NaReCl6 [R-3] / PBEsol (remark: doubtful: the average over energy may be far from the value at the Fermi level itself, and can even change the other way) / N(E) within ~0.2 eV of E<sub>F</sub>: 0.611 states/eV per atom
Lu2NbVO8 [I-4] / HSE06 / ΔE<sub>f</sub>: -3.20 eV atom⁻¹
CsCoS<sub>2</sub> [#71], -3.6% uniaxial strain along [001] / MACE-MPA-0 (machine-learned potential) (remark: doubtful: it relaxed to a cell whose proportions differ from the given one's by over 8%) / volume: 27.4 Å³/atom
ScSn<sub>3</sub>C<sub>3</sub>N [#6] / LDA / m<sub>e</sub>*: 0.55 m_0
VInPF<sub>6</sub> [#143] / HSE06 / magnetization M: 0.33 μB/atom
white tin (Sn), -0.8% biaxial strain in the (100) plane / r2SCAN / calculated band gap: 0.00 eV [expt.: unstrained Sn (I41/amd): band gap = 0 eV (a metal, no gap)]
intermetallic TiCrRu5Ir [Amm2], at a pressure of 16 GPa / optB88-vdW / volume: 13.3 Å³/atom
CdGeBi2 [I-42d] / PET-MAD-S 1.6 (machine-learned potential) (remark: without LO-TO splitting) / maximum zone-center phonon frequency (no LO-TO splitting): 187 cm^-1
Mg<sub>3</sub>N<sub>2</sub> [#194] / PBEsol / volume: 12.6 Å³/atom
ordered Cd<sub>0.8</sub>Hg<sub>0.2</sub>S<sub>0.6</sub>Se<sub>0.4</sub> [#44] / PBEsol / ΔE<sub>f</sub>: -0.52 eV atom⁻¹
Fr<sub>2</sub>S<sub>3</sub> [#36] / PBEsol / volume: 34.8 Å³/atom
Fr<sub>2</sub>Ag<sub>5</sub>AuS<sub>4</sub> [#12] / r2SCAN (remark: doubtful) / m<sub>e</sub>*: 0.50 m_0